Computed values

When KSnAs (P63mc) is measured, the band gap is 0.65 eV (powder, diffuse reflectance). At the TASK level, KSnAs in #186 shows a calculated energy gap of 1.40 eV.
According to r2SCAN+rVV10, La4Te3 in I-43d has a shear modulus G of 34 GPa and a tensile modulus of 87 GPa.
In the lab, Na4MgSi2Se6 (C2) shows a density of 3.506 g/cm³ (monoclinic, from X-ray cell). According to DFT-r2SCAN, Na4MgSi2Se6 in #5 has a density of 3.50 g/cm3, a ΔE vs. competing phases of -15 meV/atom and a cohesive energy Ec of 3.48 eV per atom.
At the r2SCAN+rVV10 level, Cu2ZnSiSe3S in #8 shows a magnetic moment of 0.00 μ_B/atom.
At the G0W0 from r2SCAN, with spin-orbit coupling where it matters, averaged at 300 K, over all directions level, Ag3SbSe4 in #31 shows a mean G₀W₀ electron effective mass of 0.162 mₑ.
According to r2SCAN+rVV10, ZnC3O3N5H5 in Cc has a density of 2.33 g/cm3, a ΔE vs. competing phases of 60 meV/atom and a cohesive energy Ec of 4.65 eV per atom.
According to DFT-r2SCAN, La6CoSn2 in #38 has a magnetic moment of 0.00 μ_B/atom.
In the lab, CeO2 (Fm-3m) shows a longitudinal speed of sound of 6.357 km/s (cubic fluorite, ceramic, ultrasonic time of flight in Paris-Edinburgh press), a transverse speed of sound of 3.39 km/s (cubic fluorite, ceramic, ultrasonic time of flight in Paris-Edinburgh press) and a Debye temperature of 455 K (polycrystal, calorimetric, T^3 term of the heat capacity below 10 K). According to r2SCAN, from the elastic constants, ceria (CeO2) in Fm-3m has a compressional wave speed in the polycrystal of 6.45 km/s, a polycrystalline shear wave velocity vs of 3.32 km/s and a Debye temperature θD calculated from elastic constants of 458 K.
According to DFT-r2SCAN, Ba2Ge3 in #63 has a cell volume per atom of 30.1 Å³/atom.
At the r2SCAN, intrinsic part, bands filled at 300 K level, Hf2Sb3Te in #8 shows a r2SCAN spin Hall conductivity with spin polarization parallel to the spin current of 180 ħ/e S/cm and a r2SCAN SHC of -31 ħ/e S/cm.
As measured, CdPo (F-43m) has a density of 7.2 g/cm³ (sphalerite). According to DFT-r2SCAN, cadmium polonide in #216 has a density of 6.93 g/cm3, a ΔE vs. competing phases of -220 meV/atom and a cohesive energy Ec of 1.99 eV per atom.
At the r2SCAN+U level, Cr2SnSeO8 in #65 shows a calculated energy gap of 0.94 eV.
At the Eliashberg theory (on r2SCAN's linear response, with PBEsol's spin-orbit correction) level, ScHf5Si4 in #38 (spin-orbit: if heavy) shows a ξ_clean (r²SCAN, incl. spin-orbit coupling correction, if any) of 253 nm and a λ⟨ω²⟩ of 308 meV².
At the DFT-PBEsol level, Zr3CBi in Cmcm shows a density of 8.66 g/cm3, a ΔE vs. competing phases of -51 meV/atom and a N(EF) of 0.46 per eV per atom.
According to DFT-r2SCAN, TaNb2VTe8 in #164 (remark: the magnetic order is undecided) has a magnetic moment of 0.15 μ_B/atom.
According to r2SCAN with independent particles and HSE06's gap, Zn2GaO2N in #36 has a polarization-dependent absorption edge shift of 0.27 eV, an electronic contribution to the relative permittivity at the independent-particle level of 4.18 and a theoretical maximum solar cell efficiency for a film 500 nm thick of 12.0 %.
As measured, CdAl2S4 (I-4) has a band gap of 4.2 eV (tetragonal, approximate). At the DFT-HSE06 level, defect chalcopyrite CdAl2S4 in I-4 shows a calculated minimum direct band gap of 4.08 eV.
According to DFT-r2SCAN, Cd3BeO4 in Pmn21 has a cell volume per atom of 13.2 Å³/atom.
At the a fit to the RPA's screening (on r2SCAN's bands) level, LiNbO3-type MgTiO3 in R3c shows a range-separation parameter μ of 1.43 Å⁻¹.
According to DFT-r2SCAN, Ag2CdSiSe4 in #31 has an electron-phonon coupling strength calculated with r2SCAN at a hole concentration of 0.1 per atom of 0.62, an ω_log (r2SCAN, 0.1 holes/atom) of 4.7 meV, a superconducting critical temperature Tc at a hole doping of 0.1 per atom (anisotropic theory, r2SCAN) of 1.2 K and a r2SCAN Tc for p-type doping of 0.1 holes per atom of 1.1 K.
According to DFT-r2SCAN, Nb5Si2As in #140 has a magnetic moment of 0.00 μ_B/atom.
According to r2SCAN+DMFT at 600 K with no U on the anions and a fixed double counting, paramagnetic, from the conductivity under 0.5 eV, Mn3AsH in #123 has a plasma energy ħω_p from σ1(ω) below 0.5 eV in dynamical mean-field theory of 3.36 eV.
At the Boltzmann equation in PBEsol level, Ca3ZnO4 in Cm (temperature: 300) shows a mean relative phonon linewidth at 300 K (BTE, PBEsol) of 8.10 %.
At the HSE06, with r2SCAN's spin-orbit correction and a shift set by hand level, tin diselenide in #43 (wavelength: 470, thickness: 400, diameter: 20, bias: 0.8, gap: HSE06, bands: semilocal, shift: -0.28) (remark: with an input set by hand) shows a calculated band gap energy Eg of the photodiode material of 2.08 eV.